Calculated properties

Crystal  Symmetry  System  Method  Remark  Result  experimental value
LiZrIrPb  F-43m  -  DFT-LDA  doubtful  mean electron effective mass 2.20 m_e  -
K5LiO2Po  P4/mmm  -  r2SCAN meta-GGA  -  lowest optical phonon at the zone centre (negative if imaginary) 68.51 cm⁻¹; mean electronic relative permittivity 3.321; long-wavelength refractive index (mean over directions) 1.823  -
HgZn₂SeTe₂  Imm2  -  ωB97X  -  computed band gap 5.17 eV  -
ordered PbS₀.₈Se₀.₂  I4/mmm  -  HISS  -  computed band gap 0.91 eV  -
ordered Mg₀.₇₅Cd₀.₁₂₅Zn₀.₁₂₅S  P4/mmm  -  GGA-PBEsol  doubtful: the gap is so narrow that the bands may be crossed or inverted  computed smallest direct gap 0.734 eV  -
LaCuGe₃  I4mm  -  r2SCAN meta-GGA  -  density of states within about 0.2 eV of the Fermi level 0.324 states/eV per atom; Drude plasma energy (mean over directions) 5.807 eV; Drude plasma energy (in the basal plane) 6.840 eV; Drude plasma energy (along c) 2.758 eV; resistivity times mean free path, ρλ (mean over directions) 13.78 10⁻¹⁶ Ω m²; resistivity times mean free path, ρλ (in the basal plane) 10.25 10⁻¹⁶ Ω m²  -
WCu₄  I4/mmm  -  GGA-PBEsol  without LO-TO splitting  highest zone-center phonon frequency 250 cm-1  -
wolframite-type scandium tantalate  -  +1.5% equibiaxial strain in (010)  HSE06 hybrid DFT  without LO-TO splitting  highest zone-center phonon frequency 825 cm-1  -
silicon-III  -  -2.4% equibiaxial strain in (001)  GGA-PBEsol  -  volume 17.4 Å³/atom  unstrained Si (Ia-3): volume 18.26 Å³/atom (diffraction)
AuZnGe  F-43m  -  HSE06 hybrid DFT  -  formation energy -0.06 eV/atom  -
ordered RbCd₀.₅Zn₀.₅F₃  Fm-3m  -  DD-RSH-CAM  -  computed band gap 9.35 eV  -
Ba2TiSnS6  R-3  -  PET-OMat-S (machine-learned potential)  -  formation energy -1.29 eV/atom  -
Ti₄AuAg  Cmmm  -  GGA-PBEsol  -  bulk modulus 138 GPa  -
yttrium niobate (YNbO₄)  P2/c  +2.4% [100] uniaxial strain  HSE06 hybrid DFT  -  computed smallest direct gap 5.418 eV; energy relative to the unstrained cell 5.425 meV/atom; uniaxial stress, positive in tension 6.018 GPa  unstrained YNbO4 (C2/c): optical gap 4.3 eV (luminescence excitation spectrum)
Y₂La₂ON₃  Pm  -  GGA-PBEsol  -  lowest optical phonon at the zone centre (negative if imaginary) 105.5 cm⁻¹  -
BeZn₄SSe₄  R3m  cell parameters taken from BeCd₄SSe₄  GGA-PBEsol  doubtful  mean electronic relative permittivity 7.391; long-wavelength refractive index (mean over directions) 2.719  -
Ta₂Nb₂CN  P-3m1  cell parameters taken from Ta₂Mo₂CN  r2SCAN meta-GGA  -  density of states within about 0.2 eV of the Fermi level 0.350 states/eV per atom; Drude plasma energy (mean over directions) 5.274 eV; Drude plasma energy (in the basal plane) 5.033 eV; Drude plasma energy (along c) 5.725 eV; resistivity times mean free path, ρλ (mean over directions) 11.44 10⁻¹⁶ Ω m²; resistivity times mean free path, ρλ (in the basal plane) 12.08 10⁻¹⁶ Ω m²  -
ZrCoGe₂Si₂  R3m  cell parameters taken from TiCoGe₂Si₂  GGA-PBEsol  -  resistivity times mean free path, ρλ (along c) 15.59 10⁻¹⁶ Ω m²  -
ordered Cs₂AuP₀.₅As₀.₅  Amm2  -  rev-vdW-DF2  -  volume 36.0 Å³/atom  -
GaAl₄P₄Bi  R3m  -  HSE06 hybrid DFT  -  computed band gap 0.00 eV  -
Au₃Ag₃Sn₂  P-6m2  cell parameters taken from Ni₃Ag₃Sn₂  r2SCAN+rVV10  -  density of states within about 0.2 eV of the Fermi level 0.218 states/eV per atom  -
MgCu₆In  P-6m2  -  HSE06 hybrid DFT  -  density of states within about 0.2 eV of the Fermi level 0.292 states/eV per atom  -
SrSb2SnO6  R3  +4.5% uniaxial strain along [0001], other dimensions held  HSE12  -  computed band gap 4.74 eV  -
In₆As₅Sb  Pmm2  -  GGA-PBEsol  without LO-TO splitting  highest zone-center phonon frequency 221 cm-1  -